DFT results

formula	space group	measured	theory	remark	result
trigonal AsIn$_4$NP$_2$	No. 156	-	DFT (r2SCAN)	-	volumetric mass density 5.343 g/cm³; average nearest-neighbor distance ⟨d$_{NN}$⟩ 2.425 Å; unit-cell parameter a 4.053 Å; cell length c 26.66 Å; mean first-shell distance at the In site 2.487 Å
Ta6Te	C2/c	-	DFT (r2SCAN)	-	volumetric mass density 14.63 g/cm³; average nearest-neighbor distance ⟨d$_{NN}$⟩ 2.760 Å; unit-cell parameter a 7.667 Å; b 14.51 Å; cell length c 5.258 Å; conventional unit cell angle β 109.7 deg
Ru4Ni2Pd3	Immm	-	DFT (r2SCAN)	-	volumetric mass density 11.63 g/cm³; average nearest-neighbor distance ⟨d$_{NN}$⟩ 2.588 Å; unit-cell parameter a 3.673 Å; b 7.941 Å; cell length c 8.231 Å; average of the 12 shortest interatomic distances from the Ru site 2.660 Å
Ti2Rh2MgZn	C2/m	-	DFT (r2SCAN)	-	volumetric mass density 6.985 g/cm³; average nearest-neighbor distance ⟨d$_{NN}$⟩ 2.604 Å; unit-cell parameter a 8.497 Å; b 4.235 Å; cell length c 5.171 Å; conventional unit cell angle β 91.40 deg
rhombohedral Hg$_3$S$_2$Se	No. 160	-	DFT (r2SCAN)	-	volumetric mass density 7.581 g/cm³; average nearest-neighbor distance ⟨d$_{NN}$⟩ 2.584 Å; unit-cell parameter a 4.250 Å; cell length c 31.29 Å; average of the 4 shortest interatomic distances from the Hg site 2.605 Å
Sn2Mg2SeTe3	R-3m	-	DFT (r2SCAN)	-	volumetric mass density 5.553 g/cm³; average nearest-neighbor distance ⟨d$_{NN}$⟩ 3.001 Å; unit-cell parameter a 4.272 Å; cell length c 42.44 Å; average of the 6 shortest interatomic distances from the Mg site 2.931 Å
orthorhombic ordered Hf$_{1.5}$Ti$_{0.5}$Cu$_3$	No. 38	-	DFT (r2SCAN)	-	volumetric mass density 10.61 g/cm³; average nearest-neighbor distance ⟨d$_{NN}$⟩ 2.647 Å; unit-cell parameter a 4.506 Å; b 4.507 Å; cell length c 14.87 Å; average of the 10 shortest interatomic distances from the Cu site 2.738 Å
V2Co3Ni3	Pmmm	-	DFT (r2SCAN)	doubtful	volumetric mass density 8.633 g/cm³; average nearest-neighbor distance ⟨d$_{NN}$⟩ 2.475 Å; unit-cell parameter a 3.517 Å; b 3.568 Å; cell length c 6.972 Å; average of the 12 shortest interatomic distances from the Co site 2.491 Å
tetragonal Ir$_3$Ni	No. 123	-	DFT-PBEsol	-	volumetric mass density 20.02 g/cm³; average nearest-neighbor distance ⟨d$_{NN}$⟩ 2.606 Å; unit-cell parameter a 2.692 Å; cell length c 7.274 Å; average of the 12 shortest interatomic distances from the Ir site 2.665 Å
monoclinic Al$_4$H$_4$Li$_3$Rb	No. 6	-	DFT-PBEsol	-	volumetric mass density 1.531 g/cm³; average nearest-neighbor distance ⟨d$_{NN}$⟩ 1.910 Å; unit-cell parameter a 7.080 Å; b 4.520 Å; cell length c 7.576 Å; conventional unit cell angle β 102.4 deg
tetragonal HfNiRhZn	No. 119	-	DFT (r2SCAN)	-	volumetric mass density 11.70 g/cm³; average nearest-neighbor distance ⟨d$_{NN}$⟩ 2.676 Å; unit-cell parameter a 4.066 Å; cell length c 6.961 Å; average of the 12 shortest interatomic distances from the Ni site 2.742 Å
tetragonal CaPtSb$_2$	No. 129	-	DFT-PBEsol	-	volumetric mass density 8.430 g/cm³; average nearest-neighbor distance ⟨d$_{NN}$⟩ 2.936 Å; unit-cell parameter a 4.449 Å; cell length c 9.526 Å; average of the 4 shortest interatomic distances from the Pt site 2.689 Å
rhombohedral Co$_4$Mn$_3$	No. 166	-	DFT-PBEsol	-	volumetric mass density 9.446 g/cm³; average nearest-neighbor distance ⟨d$_{NN}$⟩ 2.410 Å; unit-cell parameter a 2.420 Å; cell length c 41.65 Å; average of the 12 shortest interatomic distances from the Mn site 2.419 Å
antifluorite Mg2Sn	Fm-3m	density 3.53 g/cm³ (antifluorite), a = 6.762 Å (300 K)	DFT (r2SCAN)	-	volumetric mass density 3.613 g/cm³; average nearest-neighbor distance ⟨d$_{NN}$⟩ 2.923 Å; unit-cell parameter a 6.750 Å; average of the 8 shortest interatomic distances from the Sn site 2.923 Å
MgAgAs-type ErNiSb	-	a = 6.267 Å (polycrystal, powder X-ray diffraction)	DFT-PBEsol	-	volumetric mass density 9.428 g/cm³; average nearest-neighbor distance ⟨d$_{NN}$⟩ 2.709 Å; unit-cell parameter a 6.257 Å; average of the 4 shortest interatomic distances from the Er site 2.709 Å
K2CuAuF6	I4/mmm	-	DFT (r2SCAN)	-	volumetric mass density 4.940 g/cm³; average nearest-neighbor distance ⟨d$_{NN}$⟩ 2.180 Å; unit-cell parameter a 5.843 Å; cell length c 8.915 Å; mean first-shell distance at the F site 2.031 Å